Calculated properties

Formula; Symmetry; Case; Functional; Result; observed
rhombohedral CoAgAu₅; R3m, No. 160; no spin; GGA-PBEsol; "lattice constant a 2.841 Å; lattice constant c 48.19 Å; density 17.03 g/cm³; mean distance to the nearest neighbour 2.746 Å"; -
Cu3SbTe4; I-42m; -; r²SCAN; "lattice constant a 6.078 Å; lattice constant c 12.08 Å; density 6.121 g/cm³; mean distance to the nearest neighbour 2.596 Å; shortest distance from Sb to its first shell of neighbours 2.842 Å; longest distance from Sb to its first shell of neighbours 2.842 Å"; -
cubic Mg₄Hf₄Cu₃AgZn₄; P4̄3m, No. 215; -; r²SCAN; "lattice constant a 6.435 Å; density 8.546 g/cm³; mean distance to the nearest neighbour 2.757 Å"; -
orthorhombic Pb₃CdSSe₃; Imm2, No. 44; +1% uniaxial strain along [100]; r²SCAN+rVV10; "lattice constant a 4.144 Å; lattice constant b 8.500 Å; lattice constant c 12.27 Å; density 7.709 g/cm³; mean distance to the nearest neighbour 2.773 Å; shortest distance from S to its first shell of neighbours 2.687 Å"; -
triclinic C₆H₉N₅Pd; P1̄, No. 2; at 2 GPa; r²SCAN+D3(BJ); "lattice constant a 6.356 Å; lattice constant b 7.061 Å; lattice constant c 8.586 Å; density 2.325 g/cm³; mean distance to the nearest neighbour 1.142 Å; shortest distance from H to its first shell of neighbours 1.016 Å"; C6H9N5Pd (P-1): a = 6.906, b = 7.371, c = 8.784 Å (150 K, X-ray diffraction, on the paper's own axes)
trigonal LiRhSe₂; P3̄m1, No. 164; at 8 GPa; HSE; "lattice constant a 3.669 Å; lattice constant c 5.501 Å; density 6.936 g/cm³; mean distance to the nearest neighbour 2.497 Å; shortest distance from Se to its first shell of neighbours 2.466 Å; longest distance from Se to its first shell of neighbours 2.588 Å"; -
triclinic ReTe₂Cl₁₂; P1̄, No. 2; +2.4% uniaxial strain along [001]; r²SCAN+rVV10; "lattice constant a 6.431 Å; lattice constant b 6.910 Å; lattice constant c 10.81 Å; density 3.539 g/cm³; mean distance to the nearest neighbour 2.346 Å; shortest distance from Re to its first shell of neighbours 2.356 Å"; -
triclinic C₇H₉NO₂S; P1, No. 1; -; r²SCAN+D3(BJ); "lattice constant a 5.007 Å; lattice constant b 8.175 Å; lattice constant c 9.680 Å; density 1.506 g/cm³; mean distance to the nearest neighbour 1.160 Å; shortest distance from C to its first shell of neighbours 1.081 Å"; a = 5.156, b = 8.325, c = 9.858 Å (single crystal, 295 K, single-crystal X-ray diffraction, on the paper's own axes)